First-principles data

At the HSE06 level, a (0 1 0)-oriented surface of lithium azide (LiN3) (11.5 Å thick) shows a surface energy of 0.2 J/m².
According to MS-B86bl, a (1 1 0)-oriented surface of TiPt2Al (P4/mmm) (4.0 Å thick) has a work function of 4.5 eV.
According to rVV10, a neutral vacant silicon site in ordered Ge0.75Si0.25C (P-6m2) (supercell size: 32 atoms) (remark: doubtful) has a net spin moment of the cell of 0.301 μB and a largest spin moment on one atom of 0.034 μB.
According to r²SCANh, a silicon atom occupying a phosphorus lattice site in Na2ThP2 (P-3m1) (site fraction 1/18) has a calculated widest gap near the Fermi level of 0.928 eV, a net spin moment of the cell of 1 μB and a largest spin moment on one atom of 0.188 μB.
According to HSE06, a (0 1 0)-oriented surface of InGa3N2Sb2 (Cm) (9.5 Å thick) (remark: doubtful: it includes the strain energy of another functional's geometry) has a surface energy of 0.2 J/m².
At the HSE06 level, SrCaAg (I4mm) shows a density of states within about 0.2 eV of the Fermi level of 0.692 states/eV per atom and a mean Fermi velocity of 5.675 10⁵ m/s.
At the r2SCAN level, BaRh2Zn2 (I4/mmm) shows a density of states within about 0.4 eV of the Fermi level of 0.459 states/eV per atom.
At the LDA level, a neutral La vacancy (12-fold site) in La2Ag2Sn3 (P21/m) (28-atom cell) shows a density of states within about 0.4 eV of the Fermi level of 0.375 states/eV per atom.
As measured, BaSiF6 (R-3m) has a volume of 13.08 Å³/atom (diffraction). According to r²SCAN+D4, barium hexafluorosilicate (Fm-3m) has a volume of 20 Å³ per atom.
According to PBEsol, a gadolinium atom occupying a vanadium lattice site in alpha-Sr2VO4 (I4/mmm) (site fraction 1/5) has a lattice constant a of 3.881 Å, a lattice constant c of 12.58 Å, a mean distance from the doped site to its 6 nearest neighbours of 2.170 Å and a change in volume per atom of 5.692 %.
According to r²SCAN+rVV10, Zn substituting for Ga (6-fold site) in a sheet of Ga2S3 (1 in 16) (remark: doubtful) has a work function of 6.9 eV.
According to HSE06, a neutral lanthanum antisite on the zinc site in La4CuZn (P4/mmm) (supercell size: 24 atoms) has a density of states within about 0.4 eV of the Fermi level of 1.069 states/eV per atom.
According to r2SCAN, TaNbCN (P3m1) has a density of states within about 0.4 eV of the Fermi level of 0.498 states/eV per atom.
At the PBEsol level, a bromine atom occupying a tellurium lattice site in a sheet of zirconium monotelluride (site fraction 1/18) (remark: doubtful) shows a substitution energy of 0.4 eV.
According to r2SCAN, Sc2TiZn6 (P6/mmm) has an energy of formation of -0.3 eV per atom.
According to PBEsol, a silicon atom occupying a gallium lattice site in Co2Ga2Sn (P-3m1) (8.33% Si substitution) has a density of states within about 0.4 eV of the Fermi level of 0.676 states/eV per atom.